Calculated properties

1. monoclinic SnGeSi4P8 [Pm]: PET-OMAD-S (machine-learned potential) formation enthalpy 0.08 eV per atom
2. trigonal In3GaSe4 [P3m1], +1% uniaxial strain along [11-20]: PBE+D3(BJ) (remark: doubtful: the gap is so narrow that the bands may be inverted) electron band mass 0.06 mₑ
3. rhombohedral Cd6Zn2S3Se5 [R3m]: r²SCAN+SOC (remark: doubtful) electronic density of states near the Fermi level (within about 0.4 eV) 0.088 states/eV per atom
4. In4GaN3As2 [R3m]: PET-MAD-S 1.6 (machine-learned potential) (remark: without LO-TO splitting) highest Γ-point phonon frequency 619 cm^-1
5. monoclinic Mo2TiN3 [P2/m]: LDA (remark: doubtful: it includes the strain energy of another functional's geometry) formation enthalpy -1.03 eV per atom
6. monoclinic Co2Ni2PtSi3 [Pm]: SevenNet-l3i5 (machine-learned potential) (remark: doubtful: it relaxed to a cell whose proportions differ from the given one's by over 8%) softest optical mode frequency at q = 0 (negative if unstable) 71.54 cm^-1
7. Sn13Si3 [P3m1]: PBEsol formation enthalpy 0.12 eV per atom
8. NaLaTi2O6 [P4/mmm], +1.2% uniaxial strain along [010]: SevenNet-0 (machine-learned potential) mean atomic volume 12.1 Å³/atom
9. Zn3S2Te [P3m1], +1% biaxial strain in the (0001) plane: HSEsol theoretical minimum direct band gap 1.304 eV
10. rhombohedral ZrTiN2 [R-3m], -1.6% biaxial strain in the (0001) plane: PBEsol lattice parameter a 3.056 Å, length of lattice vector c 15.37 Å, calculated density 6.697 g cm⁻³, avg. NN distance rNN 2.152 Å, shortest bond length from Zr to its first coordination sphere 2.240 Å, d_max from Zr to its first coordination shell 2.240 Å
11. orthorhombic Ta2TiC3 [Immm]: WC theoretical Eg 0.00 eV
12. trigonal CdZn3S2Se2 [P3m1], -3.6% biaxial strain in the (0001) plane, other dimensions held: PBE (remark: doubtful) mean electronic dielectric constant ε∞ 6.907, orientationally averaged refractive index in the long-wavelength limit 2.628
13. triclinic Cs2K2Mn3O5 [P-1]: PBE+U lattice parameter a 6.485 Å, lattice parameter b 9.171 Å, length of lattice vector c 9.172 Å
14. tetragonal TaVO5 [I4mm]: LDA mean atomic volume 16.7 Å³/atom; vs observed: TaVO5 (Pnma): volume 16.19 Å³/atom (diffraction)
15. monoclinic In4AlPAs4 [Cm]: PBEsol mean atomic volume 26.4 Å³/atom
16. HfTiN [Cmmm], +1.2% uniaxial strain along [001]: PBEsol mean atomic volume 13.6 Å³/atom
17. SrBaZr2O6 [P4/mmm], +1.5% uniaxial strain along [100]: r2SCAN theoretical Eg 3.72 eV
18. tetragonal YPt2InAs [P4/nmm]: PBEsol formation enthalpy -0.68 eV per atom
19. tetragonal SrPbHf2O6 [P4/mmm]: PBE formation enthalpy -2.97 eV per atom
20. cubic AlAs [Fm-3m], on the lattice of AlP: HSE06 theoretical Eg 0.00 eV; vs observed: unstrained AlAs (zincblende, F-43m): band gap 2.13 eV (300 K)
21. ZrGeSiO6 [P2]: optB88-vdW (remark: doubtful) reciprocal of the direction-averaged inverse hole effective mass 2.704 mₑ
22. ZrTi3S8 [C222]: r2SCAN calculated density 3.221 g cm⁻³, avg. NN distance rNN 2.414 Å, lattice parameter a 6.920 Å, lattice parameter b 10.57 Å, length of lattice vector c 6.927 Å, mean bond length between the S site and its 3 nearest neighbours 2.448 Å
23. rhombohedral Ga2S3 [R-3c]: PBE mean atomic volume 18.8 Å³/atom; vs observed: Ga2S3 (Cc): volume 21.34 Å³/atom (294 K, diffraction)
24. wurtzite AlN, -2.25% uniaxial strain along [11-20], other dimensions held: rev-vdW-DF2 theoretical minimum direct band gap 4.620 eV; vs observed: unstrained AlN (wurtzite, P63mc): band gap 6.2 eV (298 K)